DFT results

When B2 IrAl ((110)-plane biaxial strain: +0.75%) is calculated with PBEsol (remark: without LO-TO splitting), the maximum zone-center phonon frequency (no LO-TO splitting) is 296 cm-1.
When Mg4GeSe3S2 (No. 8) is calculated with r2SCAN (remark: without LO-TO splitting), the maximum zone-center phonon frequency (no LO-TO splitting) is 264 cm-1.
We ran PBEsol on Al4AsSb3 (P3m1) (+1.5% uniaxial strain along [0001]) (remark: without LO-TO splitting) and found that its maximum zone-center phonon frequency (no LO-TO splitting) is 345 cm-1.
We ran PET-OMAD-S (machine-learned potential) on CdZn7S6Se2 (No. 156) (remark: without LO-TO splitting) and found that its maximum zone-center phonon frequency (no LO-TO splitting) is 342 cm-1.
We ran PBEsol on La2CuGaAl6 (No. 99) (remark: without LO-TO splitting) and found that its maximum zone-center phonon frequency (no LO-TO splitting) is 351 cm-1.
We ran PET-OMat-S (machine-learned potential) on Y2NiGe (No. 38) (remark: without LO-TO splitting) and found that its maximum zone-center phonon frequency (no LO-TO splitting) is 203 cm-1.
We ran HSE06 on Sr2CdSb2 (No. 36) (remark: without LO-TO splitting) and found that its maximum zone-center phonon frequency (no LO-TO splitting) is 152 cm-1.
When KAuSe2 (No. 127) is calculated with r2SCAN+D3(BJ) (remark: without LO-TO splitting), the maximum zone-center phonon frequency (no LO-TO splitting) is 228 cm-1. When it is measured, the highest zone-centre phonon is 231 cm⁻¹ (far-infrared absorption).
When B19 WIr (No. 51) ((100)-plane biaxial strain: -0.75%) is calculated with r2SCAN (remark: without LO-TO splitting), the maximum zone-center phonon frequency (no LO-TO splitting) is 193 cm-1.
We ran PBEsol on K2YO6I (Fm-3m) (remark: without LO-TO splitting) and found that its maximum zone-center phonon frequency (no LO-TO splitting) is 780 cm-1.
We ran PBEsol on In6AlAs7 (No. 160) (remark: without LO-TO splitting) and found that its maximum zone-center phonon frequency (no LO-TO splitting) is 350 cm-1.
We ran r2SCAN on MgSnBr6 (R-3) (+1.5% biaxial strain in the (0001) plane) (remark: without LO-TO splitting) and found that its maximum zone-center phonon frequency (no LO-TO splitting) is 218 cm-1.